{"formula": "ScSnSbSe4", "case": "freestanding sheet", "xc": "DFT (LDA)", "calculated band gap [eV]": 0.82}
{"formula": "monoclinic LiAg5Pb2", "sg": "Pm", "xc": "LAK", "calculated band gap [eV]": 0.00}
{"formula": "trigonal Sn2SSe3", "sg": "P-3m1", "xc": "PBE0@PBE", "calculated band gap [eV]": 1.79}
{"formula": "In3GaP4", "sg": "Cm", "case": "-1.5% biaxial strain in the (001) plane", "xc": "DFT-PBE", "calculated band gap [eV]": 0.52, "measured": "In0.75Ga0.25P (P63mc): band gap = 1.6 eV (nanostructure, 10 K, photoluminescence assigned to band-to-band emission)"}
{"formula": "orthorhombic HfZr2TiO8", "sg": "C222", "case": "under biaxial strain of +2% in the (001) plane", "xc": "DFT-r2SCAN", "calculated band gap [eV]": 3.46}
{"formula": "tetragonal Pb3ZrTi2O9", "sg": "P4mm", "case": "under uniaxial strain of -1% in the [001] direction", "xc": "DFT (LDA)", "calculated band gap [eV]": 1.45}
{"formula": "monoclinic In2Au2O3S3", "sg": "C2", "xc": "PW91", "calculated band gap [eV]": 0.43}
{"formula": "monoclinic MgZnO2", "sg": "Cm", "case": "+2% biaxial strain in (100), no Poisson relaxation", "xc": "HSE06+D3(BJ)-ATM", "calculated band gap [eV]": 3.60, "measured": "Mg0.5Zn0.5O (alloy): band gap = 4.5 eV (film, metastable solid solution)"}